A Cd-for-Au substitution in intermetallic AuCu [Pmma] (1 in 16) was studied in r²SCAN, where its unit cell dimension a equals 4.503 Å, its b-axis lattice constant equals 2.830 Å, its c lattice constant equals 4.582 Å, its ⟨d⟩ from the doped site to its 12 NNs equals 2.777 Å and its lattice volume change on a per-atom basis equals 0.439 %.
intermetallic CoPt2Cu [R3m] was studied in HSE06, where its computed band-gap energy equals 0.00 eV.
Within HSE06, zirconium palladium antimonide (Zr3Pd4Sb4) [P1] is found to have a DOS within ~0.4 eV of E_F of 0.207 states/eV per atom.
Si substituting for C in Ni3C [R-3c] (1 in 8) was studied in rev-vdW-DF2, where its DOS within ~0.4 eV of E_F equals 0.611 states/eV per atom.
Within r2SCAN+SOC, NiAs-type ZrTe is found to have an average volume per atom of 24.1 A^3/atom. Experiment gives it a volume of 22.75 Å³/atom (diffraction).
In5GaAl2N2P6 [Cm] was studied in SOGGA, where its computed band-gap energy equals 0.00 eV.
Within optPBE-vdW, neutral antisite Sn on the Pd sublattice (site 1 of 3) in strontium palladium tin arsenide (Sr2Pd4Sn3As) [P-4m2] (30-atom cell) is found to have a DOS within ~0.4 eV of E_F of 0.483 states/eV per atom.
A (100)-oriented slab of intermetallic MnCo4Ni4 (about 11 Å thick (on the ordered crystal's own axes), with Fe for the outermost Ni) was studied in HSE06, where its DOS within ~0.2 eV of E_F equals 0.196 states/eV per atom, its spin polarization P close to the Fermi level equals 16.60 % and its max. atomic spin moment m_s equals 3.876 μ_B.
The (001) surface of AuAlS2 [C2/c] (5.8 Å film) was studied in PET-MAD-S 1.6 (machine-learned potential), where its γ_surf equals 0.31 J/m^2.
Within r²SCAN, CaMg5Pt6 [Cmmm] is found to have a formation energy per atom of -0.87 eV/atom.
iron nickel germanide (FeNiGe4) [Cmmm] was studied in HSE06, where its magnetic moment per atom equals 0.18 μ_B/atom.
Within HSE06, Cs2NbSeCl5 [I4mm] is found to have a formation energy per atom of -1.69 eV/atom.